Calculated properties

CsBa2PBr2 (P-6m2); LDA; volume 36.7 Å^3/atom
hcp hafnium metal (P6_3/mmc), under 3 GPa; PBEsol; volume 21.0 Å^3/atom; vs measured: Hf (P63/mmc) at ambient pressure: volume 22.35 Å³/atom (diffraction)